Simulation summary

zirconium tungsten sulfide (ZrWS$_4$) in P2/m was studied in rVV10, where its crystallographic density D$_x$ equals 5.477 g cm⁻³, its nearest-neighbor distance averaged over all atoms equals 2.487 Å, its cell parameter a equals 5.877 Å, its b-axis length equals 3.459 Å, its unit cell dimension c equals 6.014 Å and its conventional unit cell angle β equals 90.23 degrees.
Within PBEsol, TaTiRu$_2$ intermetallic in P4/mmm ((100)-plane biaxial strain: +3%) is found to have a density of states within about 0.2 eV of the Fermi energy of 0.846 states/eV per atom, an E$_{strain}$ of 31.07 meV atom⁻¹ and an average in-plane normal stress (+ tensile, − compressive) of 11.40 GPa.
ZrTi3O8 in P-4m2 (-3.6% biaxial strain in the (110) plane) was studied in GFN1-xTB (tight binding), where its calculated bandgap equals 1.44 eV.
γ-Li3AsO4 in Pnma (+1.5% biaxial strain in the (001) plane) was studied in PBE, where its distance from arsenic to the furthest atom in its first coordination sphere equals 1.731 Å and its strain perpendicular to the (001) plane equals -1.114 %.
HfNi$_4$Sn intermetallic in F$\bar{4}$3m was studied in rev-vdW-DF2 (remark: doubtful: it includes the strain energy of another functional's geometry), where its ΔE$_f$ equals -0.40 eV/atom.
An atomically thin sheet of Sn$_2$HfS$_5$Se (+1.2% equibiaxial in-plane strain) was studied in WC, where its calculated lowest direct bandgap equals 0.865 eV.
Within SCAN, calcite-type ScBO$_3$ (sheared by +3.6% between the [0001] and [1$\bar{1}$00] axes) is found to have an E$_{strain}$ of 3.878 meV atom⁻¹ and a τ of 2.956 GPa.
Within PBE, ordered Sc$_{0.5}$In$_{0.5}$N in C2/m (+0.8% uniaxial strain parallel to [001]) (remark: doubtful: the differences between the cells may be largely numerical noise or rounding) is found to have a hole effective mass m$_h$* harmonically averaged over directions of 0.537 mₑ.
Within MACE-MPA-0 (machine-learned potential), zirconium iron bismuth telluride (Zr$_2$FeBiTe$_2$) in P$\bar{4}$m2 (remark: without LO-TO splitting) is found to have a highest-frequency Γ mode without LO–TO splitting of 162 cm^-1.
Within r2SCAN, Nb$_3$HfCN$_3$ in Amm2 is found to have a density of states within about 0.2 eV of the Fermi energy of 0.281 states/eV per atom.
Within PBEsol, WC-type WN ((0001)-plane biaxial strain: -1.6%) is found to have a strain perpendicular to the (0001) plane of 1.111 %.
Al$_4$N$_3$P in P$\bar{4}$3m was studied in PET-OMAD-S (machine-learned potential), where its G$_{VRH}$ equals 72.19 GPa, its Young's modulus (Voigt–Reuss–Hill average) equals 187.9 GPa, its elastic stiffness constant C$_{11}$ equals 217.3 GPa, its elastic stiffness constant C$_{12}$ equals 127.7 GPa, its elastic stiffness constant C$_{44}$ equals 99.40 GPa and its Voigt-Reuss-Hill Poisson ratio ν$_{VRH}$ equals 0.301.
Within PBE, In$_2$GeSiO$_7$ in Cm ((010)-plane biaxial strain: -2.4%) is found to have an E$_{strain}$ of 8.274 meV atom⁻¹ and an average in-plane normal stress (+ tensile, − compressive) of -3.949 GPa.
Within revPBE, cobalt nickel germanide (CoNiGe$_2$) in P2$_1$ (lattice fixed to that of CoPdGe$_2$) is found to have a density of states within about 0.2 eV of the Fermi energy of 0.546 states/eV per atom.
In the lab, LaAlO3 (R-3c) shows a band gap of 5.6 eV (single crystal, optical measurement). LaAlO3 in Imma was studied in GW (G0W0 from PBEsol), where its calculated lowest direct bandgap equals 5.460 eV.
iridium nickel silicide (IrNiSi) in F$\bar{4}$3m was studied in PET-OMat-S (machine-learned potential) (remark: doubtful: the cell is unstable against strain in DFT), where its elastic stiffness constant C$_{11}$ equals 213.7 GPa, its elastic stiffness constant C$_{12}$ equals 220.2 GPa and its elastic stiffness constant C$_{44}$ equals -50.04 GPa.
Na$_2$H$_2$OS in Pm was studied in HSE06@PBE, where its calculated lowest direct bandgap equals 4.203 eV.
Measurements on unstrained GeO2 (P3121) find a = 4.989, c = 5.653 Å (298 K, diffraction). Measurements on unstrained GeO2 (hexagonal, P3121) find a density of 4.23 g/cm³ (298 K). Within PBEsol, alpha-quartz GeO2 in P3221 (-1.5% uniaxial strain along [1-100]) is found to have a cell parameter a of 4.937 Å, a unit cell dimension c of 5.705 Å, a crystallographic density D$_x$ of 4.287 g cm⁻³, a nearest-neighbor distance averaged over all atoms of 1.752 Å, a minimum first-shell distance around Ge of 1.751 Å and a distance from germanium to the furthest atom in its first coordination sphere of 1.758 Å.
zirconium molybdenum nitride (Zr$_2$MoN$_3$) in P$\bar{3}$m1 (-0.8% uniaxial strain parallel to [0001]) was studied in PET-OMat-S (machine-learned potential), where its volume equals 11.4 A^3/atom.
Within PBE, Zn$_6$S$_3$SeTe$_2$ in P3m1 is found to have a cell parameter a of 4.064 Å, a unit cell dimension c of 19.94 Å, a crystallographic density D$_x$ of 4.790 g cm⁻³ and a nearest-neighbor distance averaged over all atoms of 2.444 Å.
Within LAK, ordered In$_{0.5}$Ga$_{0.25}$Al$_{0.25}$N in P3m1 is found to have a calculated lowest direct bandgap of 0.771 eV.
Within r2SCAN, La$_2$CuAl intermetallic in P4/mmm (-1.5% uniaxial strain parallel to [001]) is found to have a density of states within about 0.2 eV of the Fermi energy of 0.792 states/eV per atom and a ⟨v$_F$⟩ of 3.466 10⁵ m/s.
ordered Ge$_{1.5}$Si$_{1.5}$N$_4$ in P$\bar{6}$ ((0001)-plane biaxial strain: +0.75%) was studied in PBE, where its volume equals 11.7 A^3/atom.
Within PBE+D3, HgTe in P3221 (remark: doubtful: it includes the strain energy of another functional's geometry) is found to have an E − E(P3121) of -0.72 meV atom⁻¹.
An atomically thin sheet of WTeSe (+0.75% equibiaxial in-plane strain) was studied in HSE03, where its E$_{vac}$ − E$_{VBM}$ equals 5.06 eV.
Within LDA, 3R-NbSe$_2$ in R3m is found to have an in-plane ρ$_0$ × λ (⊥ c) of 11.56 10⁻¹⁶ Ω m² and a bulk resistivity × MFP, c direction of 57.42 10⁻¹⁶ Ω m².
Within BLYP+D3(BJ), Na$_4$H$_3$F in P4/mmm (sheared by +0.75% between the [110] and [001] axes) is found to have an E$_{strain}$ of 0.058 meV atom⁻¹ and a τ of 0.204 GPa.
NiSi$_3$P$_4$ in I$\bar{4}$2m (pressurized to 6 GPa) was studied in PBE, where its lowest q = 0 optical phonon frequency ν$_{opt}$ (minus sign if imaginary) equals 123.2 cm^-1.
Within MACE-MPA-0 (machine-learned potential), a sheet of SnBrI is found to have a lowest q = 0 optical phonon frequency ν$_{opt}$ (minus sign if imaginary) of 36.51 cm^-1.
AlPbSiH in P3m1 was studied in rVV10, where its volume equals 19.6 A^3/atom.
GaB$_3$As$_2$Sb$_2$ in P3m1 (+1.6% uniaxial strain parallel to [0001]) was studied in PBEsol, where its density of states within about 0.2 eV of the Fermi energy equals 0.060 states/eV per atom, its E$_{strain}$ equals 3.418 meV atom⁻¹ and its σ$_{uniaxial}$ (tensile > 0) equals 3.781 GPa.
Within PBE, copper cobalt indium oxide (CuCo$_2$InO$_4$) in C2/m ((001)-plane biaxial strain: -1%) is found to have a density of states within about 0.2 eV of the Fermi energy of 0.389 states/eV per atom, an E$_{strain}$ of 1.489 meV atom⁻¹ and an average in-plane normal stress (+ tensile, − compressive) of -2.657 GPa.